Calculated properties

According to PBE+D3(BJ), CuAu-ordered Ga$_2$PAs (No. 115) has a second-order elastic constant C$_{33}$ of 120.4 GPa, a second-order elastic constant C$_{44}$ of 60.44 GPa, a ν$_H$ of 0.243, a calculated Vickers hardness (empirical relation) of 7.162 GPa, a speed of sound (longitudinal, polycrystalline) of 5.424 km s⁻¹ and a S-wave velocity of the polycrystalline material of 3.161 km s⁻¹.

According to rev-vdW-DF2, BAs (P-6m2) has a second-order elastic constant C$_{33}$ of 24.15 GPa, a second-order elastic constant C$_{44}$ of 5.63 GPa and a ν$_H$ of 0.235. When BAs (cubic, F-43m) is measured, the Poisson's ratio is 0.22.

According to PBE, BaTe$_3$ (No. 113) has a second-order elastic constant C$_{33}$ of 33.87 GPa, a second-order elastic constant C$_{44}$ of 17.23 GPa, a ν$_H$ of 0.237, a speed of sound (longitudinal, polycrystalline) of 2.757 km s⁻¹, a S-wave velocity of the polycrystalline material of 1.619 km s⁻¹ and a Debye characteristic temperature from elastic data of 160.6 K.

At the PBE level, Sc$_3$In$_2$N$_5$ (No. 166) shows a second-order elastic constant C$_{33}$ of 354.5 GPa, a second-order elastic constant C$_{44}$ of 84.90 GPa, a ν$_H$ of 0.253, a speed of sound (longitudinal, polycrystalline) of 7.414 km s⁻¹, a S-wave velocity of the polycrystalline material of 4.264 km s⁻¹ and a Debye characteristic temperature from elastic data of 614.2 K.

According to PBE, NaLaTi2O6 (P4/mmm) has a second-order elastic constant C$_{33}$ of 310.0 GPa, a second-order elastic constant C$_{44}$ of 81.08 GPa, a ν$_H$ of 0.278, a speed of sound (longitudinal, polycrystalline) of 7.812 km s⁻¹, a S-wave velocity of the polycrystalline material of 4.332 km s⁻¹ and a Debye characteristic temperature from elastic data of 628.8 K.

According to LDA, Ti$_2$S$_3$Se (No. 156) has a second-order elastic constant C$_{33}$ of 59.87 GPa and a second-order elastic constant C$_{44}$ of 21.23 GPa.

According to PBE, Zr$_6$CN$_3$ (No. 146) has a second-order elastic constant C$_{33}$ of 349.2 GPa and a second-order elastic constant C$_{44}$ of 109.5 GPa.

According to r2SCAN, Hf$_3$AlC$_2$ (No. 194) (in the Ti$_3$AlC$_2$ lattice) has a second-order elastic constant C$_{33}$ of 525.4 GPa, a second-order elastic constant C$_{44}$ of 203.6 GPa, a ν$_H$ of 0.258, a speed of sound (longitudinal, polycrystalline) of 6.687 km s⁻¹, a S-wave velocity of the polycrystalline material of 3.817 km s⁻¹ and a Debye characteristic temperature from elastic data of 541.9 K.

According to PBEsol, Mg$_2$SSe (No. 115) has a second-order elastic constant C$_{33}$ of 63.09 GPa, a second-order elastic constant C$_{44}$ of 24.39 GPa, a ν$_H$ of 0.358, a speed of sound (longitudinal, polycrystalline) of 5.263 km s⁻¹, a S-wave velocity of the polycrystalline material of 2.477 km s⁻¹ and a Debye characteristic temperature from elastic data of 284.4 K.

According to r2SCAN, wurtzite BeSe (No. 186) has a second-order elastic constant C$_{33}$ of 185.2 GPa and a second-order elastic constant C$_{44}$ of 46.67 GPa.

According to PBEsol, TiTa$_2$N$_3$ (No. 139) has a second-order elastic constant C$_{33}$ of 704.1 GPa, a second-order elastic constant C$_{44}$ of 103.6 GPa, a ν$_H$ of 0.292, a speed of sound (longitudinal, polycrystalline) of 6.673 km s⁻¹, a S-wave velocity of the polycrystalline material of 3.615 km s⁻¹ and a Debye characteristic temperature from elastic data of 554.6 K.

According to r2SCAN, AlB2-type TiB$_2$ has a second-order elastic constant C$_{33}$ of 471.0 GPa, a second-order elastic constant C$_{44}$ of 266.2 GPa, a ν$_H$ of 0.117, a speed of sound (longitudinal, polycrystalline) of 11.70 km s⁻¹, a S-wave velocity of the polycrystalline material of 7.710 km s⁻¹ and a Debye characteristic temperature from elastic data of 1231 K. Experimentally, TiB2 (P6/mmm) has a C33 of 440 GPa (hexagonal, single crystal, 298 K), a C44 of 250 GPa (single crystal), a Poisson's ratio of 0.11 (AlB2 type), a longitudinal speed of sound of 10.93 km/s (ceramic of density 4.452 g/cm3), a transverse speed of sound of 7.53 km/s (polycrystal, 293 K, evaluation of measured elastic moduli) and a Debye temperature of 842 K.